Computed values

compound & space group & system & method & result & experimental value \\
\hline
Ti$_{2}$MoB$_{2}$ & Cmmm & - & linear response in PBEsol & electron-phonon coupling λ 0.42 & - \\
LiBeSb & F-43m & - & DFT (r2SCAN) & formation energy -0.3 eV per atom & - \\
KH2Br3 & C2/c & - & r²SCAN+rVV10 & computed band gap 5.0 eV & - \\
LiTi$_{2}$In$_{3}$ & P4/mmm & - & DFT (r2SCAN) & density 6.62 g/cm³; energy above competing phases 31 meV/atom; cohesive energy 3.29 eV/atom; states at Fermi level 0.54 per eV per atom & - \\
LiSrP & Pnma & gap: HSE06, wavelength: 589, thickness: 500 & r²SCAN+rVV10 with independent particles and HSE06's gap & electronic permittivity by independent particles 7.07 & - \\
La3Cd5In & P-62m & - & DFT (PBEsol) & magnetic moment 0.0 μB per atom & - \\
Nb$_{6}$PdAs & Pm-3 & - & DFT (PBEsol) & computed band gap 0.0 eV & - \\
LuHS & P63/mmc & - & r²SCAN+D4 & volume 14 Å³ per atom & - \\
AlTaO4 & I41md & temperature: 300, grain: 20 & Boltzmann equation in PET-MAD, on a structure that the potential relaxed and DFT didn't & mean lattice thermal conductivity at 300 K by the Boltzmann equation in a learned potential 10.51 W/(m K); lattice thermal conductivity in its best direction at 300 K by the Boltzmann equation in a learned potential 13.26 W/(m K); lattice thermal conductivity in its worst direction at 300 K by the Boltzmann equation in a learned potential 9.14 W/(m K); ratio of the best direction's lattice thermal conductivity to the worst's at 300 K by the Boltzmann equation in a learned potential 1.45; mean lattice thermal conductivity with one isotope of each element at 300 K by the Boltzmann equation in a learned potential 10.52 W/(m K); mean width of the phonons, as a share of their frequency, at 300 K by the Boltzmann equation in a learned potential 1.9 % & AlTaO4 (C2/m): thermal conductivity 3.9 W/(m K) (polycrystal, 94.5% dense, 298 K, laser flash with DSC heat capacity) \\
Ba$_{2}$LaSbO$_{6}$ & C2/m & - & DFT (r2SCAN) & density 6.49 g/cm³; energy above competing phases -78 meV/atom; cohesive energy 5.62 eV/atom & - \\
TaRuH$_{3}$ & Pm-3m & - & DFT (r2SCAN) & magnetic moment 0.0 μB per atom & - \\
TlNbO3 & P4mm & - & vdW-DF-cx & formation energy -2.2 eV per atom & - \\
BaPt$_{2}$Bi$_{2}$ & I4/mmm & - & DFT (PBEsol) & density 11.69 g/cm³; states at Fermi level 0.45 per eV per atom & - \\
Li2HgSiTe4 & I-4 & - & hybrid DFT (HSE06) & computed least direct gap 2.49 eV; density 5.05 g/cm³; energy above competing phases -8 meV/atom & - \\
ordered Hf$_{0.25}$Zr$_{0.75}$Os & I4/mmm & - & DFT (r2SCAN) & volume 17 Å³ per atom & - \\
Be2SiS4 & I-42m & - & DFT (r2SCAN) & electronic permittivity 5.16; lowest optical vibration at Γ 191 cm⁻¹; highest vibration at Γ, with the longitudinal shift 623 cm⁻¹; mean frequency of the polar vibrations 443 cm⁻¹ & - \\